Hf2GeO6 (space group P-3m1), on the lattice of Hf2ZrO6
functional: PBEsol
hole conductivity effective mass (directional harmonic mean): 0.946 m₀

Cd2ZnCl6, sheet, +1.2% biaxial strain in its plane
functional: WC
strain energy E$_s$: 1.631 meV atom⁻¹
average in-plane stress (tensile positive): 0.548 N/m

NiO (space group Fm-3m)
functional: MS2
remark: not the ground state
calculated energy gap: 0.6 eV
expt.: optical gap 3.8 eV (at an unstated temperature, by optical reflectance)

Ni$_3$Sn$_4$ (space group C2/m, No. 12), -1% uniaxial strain along [010]
functional: PBE
cell length a: 12.35 angstrom
cell length b: 4.058 angstrom
c-axis length: 5.290 angstrom
theoretical density: 8.440 g/cm3
mean nearest-neighbour (NN) spacing: 2.606 angstrom
smallest first-neighbour distance of nickel: 2.556 angstrom
expt.: Ni3Sn4 (C2/m): a = 12.214, b = 4.06, c = 5.219 Å (diffraction, on the paper's own axes); unstrained Ni3Sn4 (C2/m): density 8.65 g/cm³ (298 K)

VSnS4 (space group P3m1), +1% biaxial strain in the (0001) plane
functional: PBE+D3(BJ)
cell length a: 3.505 angstrom
c-axis length: 11.32 angstrom
theoretical density: 4.106 g/cm3
mean nearest-neighbour (NN) spacing: 2.477 angstrom
smallest first-neighbour distance of vanadium: 2.413 angstrom
longest V–neighbour distance in the first coordination sphere: 2.418 angstrom

HfZrO$_4$ (space group Pmmn, No. 59), +0.5% uniaxial strain along [100]
functional: LDA
calculated energy gap: 4.1 eV

HfTa$_2$Nb$_3$C$_6$ (space group Cm, No. 8)
functional: PET-MAD-S 1.6 (machine-learned potential)
remark: without LO-TO splitting
ω$_{max}$(Γ): 647 1/cm

BaSrTi$_2$O$_6$ (space group Fm-3m, No. 225)
functional: SevenNet-l3i5+D3(BJ) (machine-learned potential)
V/N: 12 Å3/atom